Computed values

HfZrO4 (#65), +1.5% biaxial strain in the (001) plane
functional: DFT-PBEsol
lattice constant a: 6.930 Å
lattice constant b: 6.945 Å
lattice constant c: 3.191 Å
density: 7.218 g/cm³
mean distance to the nearest neighbour: 2.091 Å
shortest distance from Hf to its first shell of neighbours: 2.085 Å

InGaP2 (Cm), +1% biaxial strain in the (001) plane, other dimensions held
functional: DFT-PBEsol
energy relative to the unstrained cell: 2.254 meV/atom
mean in-plane stress, positive in tension: 1.665 GPa

InAl7N8 (#156), -1% biaxial strain in the (10-10) plane
functional: DFT-PBEsol
mean electron mass: 0.48 m_e

IrPt3Si4 (#6), -2.25% biaxial strain in the (001) plane, other dimensions held
functional: MACE-MPA-0 (machine-learned potential)
energy relative to the unstrained cell: 23.43 meV/atom
mean in-plane stress, positive in tension: -11.90 GPa

TiPdZn2 (#225), +2.4% uniaxial strain along [110]
functional: LAK
calculated band gap: 0.00 eV

HfSiO4 (#115)
functional: MACE-MPA-0 (machine-learned potential)
volume: 10.7 Å³/atom
lab value: HfSiO4 (I41/amd): volume = 10.73 Å³/atom (diffraction)

FeCoSi4 (#166)
functional: DFT (r2SCAN)
volume: 12.6 Å³/atom

ScInN2 (#166)
functional: DFT (r2SCAN)
energy of formation: -1.06 eV/atom

MnCo7 (#35)
functional: DFT-PBE
longest distance from Mn to its first shell of neighbours: 2.542 Å

LuBiAl2O6 (#123), at 6 GPa
functional: DFT-PBEsol
volume: 10.0 Å³/atom

MnRuGa2 (#123)
functional: PET-OMat-S (machine-learned potential)
volume: 14.0 Å³/atom

Ru3Co (Pmm2), on the lattice of Ru3Ir
functional: DFT-PBEsol
density of states within about 0.2 eV of the Fermi level: 1.096 states/eV per atom
spin polarisation near the Fermi level: 0.10 %
largest spin moment on one atom: 0.734 μB

WMo3Se2Te6 (#156)
functional: rev-vdW-DF2
volume: 24.1 Å³/atom

Hg6Si2O7 (C2/m), -1.6% uniaxial strain along [100]
functional: HSE06@PBE
calculated band gap: 2.18 eV

SbBN2 (#160)
functional: MACE-MPA-0 (machine-learned potential)
energy of formation: 0.32 eV/atom

AuAlS2 (#123)
functional: rev-vdW-DF2
energy of formation: -0.41 eV/atom

CaZn2N2 (P2/m)
functional: DFT (r2SCAN)
remark: doubtful: the average over energy may be far from the value at the Fermi level itself, and can even change the other way
density of states within about 0.2 eV of the Fermi level: 0.098 states/eV per atom

ScInSi2O7 (#5), +1% uniaxial strain along [010]
functional: DFT-PBE
longest distance from Si to its first shell of neighbours: 1.655 Å
mean transverse strain: -0.318 %

WMoS3Se (#160), +3% biaxial strain in the (0001) plane
functional: rev-vdW-DF2
lattice constant a: 3.301 Å
lattice constant c: 36.80 Å
density: 6.527 g/cm³
mean distance to the nearest neighbour: 2.459 Å
shortest distance from Mo to its first shell of neighbours: 2.442 Å
longest distance from Mo to its first shell of neighbours: 2.442 Å

Pb2ZrSnO6 (#38), -2.25% biaxial strain in the (100) plane
functional: DFT-PBE
calculated band gap: 2.21 eV

In2AlP2As (#156)
functional: optB88-vdW
hole mass (harmonic mean over directions): 0.112 m_e

Sr2PH (#123)
functional: DFT (r2SCAN)
density of states within about 0.2 eV of the Fermi level: 0.029 states/eV per atom

CsO3Cl (R3m), -1.5% biaxial strain in the (11-20) plane
functional: PBE+D3(BJ)
volume: 20.2 Å³/atom
lab value: unstrained CsO3Cl (R3m): volume = 19.67 Å³/atom (298 K, diffraction)

Nb3Se4 (P63/m)
functional: DFT (r2SCAN)
bulk modulus: 77 GPa